{"compound": "monoclinic Ba₁₂Ru₂O₁₅", "space_group": "C2/m, #12", "method": "r2SCAN meta-GGA", "V/N [Å³/atom]": 19.2}
{"compound": "La2MnO4", "space_group": "I4/mmm", "method": "r2SCAN meta-GGA", "V/N [Å³/atom]": 14.0}
{"compound": "Ti3Sn2O8", "space_group": "R32", "method": "r2SCAN meta-GGA", "V/N [Å³/atom]": 16.1}
{"compound": "monoclinic Li₈Th₃ZrTe₁₂", "space_group": "C2, #5", "method": "r2SCAN meta-GGA", "V/N [Å³/atom]": 29.1}
{"compound": "MgSn3O7", "space_group": "P-1", "method": "HSE06 hybrid DFT", "V/N [Å³/atom]": 11.8}
{"compound": "monoclinic CoMnO₄", "space_group": "C2/c, #15", "method": "r2SCAN+U", "V/N [Å³/atom]": 10.6}
{"compound": "monoclinic Cu₃ZnTi₂₄Se₄₈Br", "space_group": "Pm, #6", "method": "r2SCAN+rVV10", "V/N [Å³/atom]": 23.7}
{"compound": "orthorhombic YbRhGaGe", "space_group": "Pnma, #62", "method": "r2SCAN meta-GGA", "V/N [Å³/atom]": 17.8}
{"compound": "tetragonal Ga₂Te₃", "space_group": "P4₂/mnm, #136", "method": "r2SCAN+rVV10", "V/N [Å³/atom]": 32.8}
{"compound": "rhombohedral CaGeF₆", "space_group": "R3̄, #148", "method": "r2SCAN meta-GGA", "V/N [Å³/atom]": 14.2}
{"compound": "ReTcC", "space_group": "P63mc", "method": "r2SCAN meta-GGA", "V/N [Å³/atom]": 11.4}
{"compound": "GdMnHf16(CN2)9N18", "space_group": "P3", "method": "r2SCAN meta-GGA", "V/N [Å³/atom]": 12.4}
{"compound": "monoclinic LiZn₆Al₁₇Te₃₂", "space_group": "P2, #3", "method": "HSE06 hybrid DFT", "V/N [Å³/atom]": 31.1}
{"compound": "Ba3GeTe5", "space_group": "I4/mcm", "method": "r2SCAN+rVV10", "V/N [Å³/atom]": 36.9}
{"compound": "KLa12Sn2MoO24", "space_group": "R-3", "method": "r2SCAN meta-GGA", "V/N [Å³/atom]": 17.1}
{"compound": "hexagonal Ca₃Pd₁₅Bi₂", "space_group": "P6₃/mmc, #194", "method": "r2SCAN meta-GGA", "V/N [Å³/atom]": 17.2}
{"compound": "Zn35Pd2O39", "space_group": "P3", "method": "HSE06 hybrid DFT", "V/N [Å³/atom]": 11.7}
{"compound": "Ba2In5B4N4", "space_group": "P-6m2", "method": "DFT (PBEsol)", "V/N [Å³/atom]": 19.1}
{"compound": "tetragonal TlAu₈In₇Se₁₆", "space_group": "P4̄, #81", "method": "HSEsol", "V/N [Å³/atom]": 28.2}
{"compound": "rhombohedral Ge₃₁TcTe₈Se₂₄", "space_group": "R3m, #160", "method": "r2SCAN+rVV10", "V/N [Å³/atom]": 24.2}
{"compound": "trigonal SrNb₂O₆", "space_group": "P3̄1m, #162", "method": "r2SCAN meta-GGA", "V/N [Å³/atom]": 14.4, "measured": "SrNb2O6 (P21/c): volume 13.18 Å³/atom (diffraction)"}
{"compound": "monoclinic Cs₁₁La₁₃N₂Se₃S₂₀", "space_group": "Pm, #6", "method": "r2SCANh", "V/N [Å³/atom]": 31.7}
{"compound": "cubic Ce₇SnO₁₆", "space_group": "Fm3̄m, #225", "method": "r2SCAN meta-GGA", "V/N [Å³/atom]": 13.1}
{"compound": "CsAlTe2", "space_group": "C2/c", "method": "HSE06 hybrid DFT", "V/N [Å³/atom]": 40.4}
{"compound": "monoclinic Bi₂Zr₅O₁₃", "space_group": "P2₁/c, #14", "method": "r2SCAN meta-GGA", "V/N [Å³/atom]": 13.1}
{"compound": "trigonal ordered Hf₀.₅Ti₂.₅C₂N", "space_group": "P3m1, #156", "method": "r2SCAN meta-GGA", "V/N [Å³/atom]": 10.3}
{"compound": "triclinic CsSe₄S₅", "space_group": "P1̄, #2", "method": "r2SCAN+rVV10", "V/N [Å³/atom]": 28.4}
{"compound": "tetragonal Pd₁₅Se₂", "space_group": "P4̄m2, #115", "method": "r2SCAN+rVV10", "V/N [Å³/atom]": 16.1}
{"compound": "hexagonal Ho₂ErB₆", "space_group": "P6/mmm, #191", "method": "r2SCAN+rVV10", "V/N [Å³/atom]": 11.8}
{"compound": "triclinic HgSn₁₃Se₂₆", "space_group": "P1̄, #2", "method": "r2SCAN+rVV10", "V/N [Å³/atom]": 26.9}
{"compound": "CdGeN2", "space_group": "I-42d", "method": "HSEsol", "V/N [Å³/atom]": 12.7}
{"compound": "orthorhombic YThGe₂", "space_group": "Amm2, #38", "method": "r2SCAN meta-GGA", "V/N [Å³/atom]": 24.6}